Computed values

At the PBEsol level, intermetallic MnAu4 [I4/m] shows a magnetic moment of 0.81 μB per atom. As measured, it has a saturation moment per atom of 0.83 μB (macroscopic magnetization).

According to PBEsol, a (001)-oriented intermetallic IrCo surface [C2/m] (slab thickness = 12.9 Å) (remark: doubtful) has a magnetic moment of 0.65 μB per atom.

According to LDA, a (11-20)-oriented intermetallic Fe3CoPtNi surface [P3m1] (slab thickness = 7.9 Å) has a magnetic moment of 1.75 μB per atom.

At the r2SCAN+rVV10 level, a (11-20) film of CoFe (about 9 Å thick, with Mo for the outermost Fe) (remark: doubtful) shows a magnetic moment of 1.55 μB per atom.

According to PBEsol, CrFeRh2 [Pmmm] (remark: doubtful) has a magnetic moment of 0.53 μB per atom.

According to PBE, the (100) surface of FeCoB2 [Pmn21] (7.5 Å film) has a magnetic moment of 0.29 μB per atom.

According to LDA, the iron boride FeB [I41/amd] has a magnetic moment of 0.69 μB per atom. Measurements on FeB (Pnma) find a saturation moment per atom of 0.56 μB (extrapolated to 0 K).

According to vdW-DF-C09, the (111) surface of L12 Ni3Fe [Pm-3m] (8.2 Å film) has a magnetic moment of 1.21 μB per atom.

At the r2SCAN level, the (110) surface plane of iridium cobalt cadmium silicide IrCoCdSi [P4mm] (slab thickness = 4.0 Å) shows a magnetic moment of 0.44 μB per atom.

According to PBEsol, L10 MnGa [P4/mmm] has a magnetic moment of 1.27 μB per atom.

According to PBEsol, the manganese germanide Mn3Ge [Pm-3m] has a magnetic moment of 1.26 μB per atom. In the lab, Mn3Ge (D0_22, I4/mmm) shows a saturation moment per atom of 0.23 μB (298 K, composition Mn3.4Ge).

At the LDA level, a (111)-oriented Co surface [Fm-3m] (slab thickness = 12.0 Å) shows a magnetic moment of 1.67 μB per atom.

At the PBE+D2 level, a 2D form of nickel gallium sulfide NiGa2S4 [P-3m1] (thickness 1 layer) (remark: not the ground state) shows a magnetic moment of 0.05 μB per atom.

According to rev-vdW-DF2, a sheet of Fe2AsCl [P4mm] (1 layer) has a magnetic moment of 1.18 μB per atom.

At the rSCAN level, CrSBr [Pmmn] shows a magnetic moment of 1.00 μB per atom. In the lab, it shows a saturation moment per atom of 0.9167 μB (orthorhombic layered van der Waals, single crystal, in a saturating field, magnetization).

At the optB88-vdW level, a (10-10)-oriented delafossite AgCrO2 surface (slab thickness = 4.4 Å) (remark: not the ground state) shows a magnetic moment of 0.75 μB per atom.

At the PBE+U level, the (0001) surface plane of lithium manganese oxide Li2MnO2 [P-3m1] (slab thickness = 5.2 Å) shows a magnetic moment of 1.00 μB per atom.

According to PBEsol, the (110) surface of Fe2CoNi [P4/mmm] (8.1 Å film) has a magnetic moment of 2.00 μB per atom.

At the PBEsol level, half-Heusler NiMnSb [F-43m] shows a magnetic moment of 1.33 μB per atom. In experiments on it, the saturation moment per atom is 1.3 μB (C1b).

At the PBEsol level, the (100) surface plane of tantalum vanadium oxide TaVO4 [Cmmm] (slab thickness = 6.6 Å) shows a magnetic moment of 0.29 μB per atom.

According to PBE+D3(BJ), a 2D form of hafnium vanadium sulfide HfVS4 [C2/m] (thickness 1 layer) has a magnetic moment of 0.17 μB per atom.

According to r2SCAN+rVV10, a (010)-oriented oP10-FeB4 surface (slab thickness = 5.3 Å) has a magnetic moment of 0.20 μB per atom.

At the PBE level, intermetallic FeCoNi [P2/m] shows a magnetic moment of 1.67 μB per atom. As measured, Fe0.3333Co0.3333Ni0.3333 (alloy, Fm-3m) has a saturation moment per atom of 1.7 μB (5 K, SQUID magnetometry).

At the PBEsol level, L12 Ni3Pt [Pm-3m] shows a magnetic moment of 0.60 μB per atom. As measured, it has a saturation moment per atom of 0.415 μB (Cu3Au type, 0 K, ordered state).

At the PBEsol level, a slab model of the (110) surface of intermetallic Fe3Al (≈8 Å thick, Fe → Li substitution at the outermost Fe sites) shows a magnetic moment of 0.75 μB per atom.

At the r2SCAN+rVV10 level, a 2D form of Mn2SbPSe6 [R3] (thickness 1 layer) shows a magnetic moment of 0.80 μB per atom.

According to r2SCAN, the (0001) surface plane of nickel aluminum germanide Ni9Al2Ge [P-3m1] (slab thickness = 12.2 Å) has a magnetic moment of 0.22 μB per atom.

At the PBEsol level, a (110)-oriented full-Heusler CrCo2Si surface (slab thickness = 7.9 Å) shows a magnetic moment of 0.63 μB per atom.

At the LDA level, a sheet of VS2 [P63/mmc] (4 layers) shows a magnetic moment of 0.00 μB per atom.

At the LDA level, a (001) film of Fe2CoO3 (about 13 Å thick, with Sn for the outermost Fe) shows a magnetic moment of 1.13 μB per atom.

According to LDA, a (010)-oriented intermetallic Fe3Co surface [Cmmm] (slab thickness = 6.0 Å) has a magnetic moment of 2.40 μB per atom.

At the PBE level, Ba4Ru2TaNbO12 [I4/mmm] shows a magnetic moment of 0.11 μB per atom.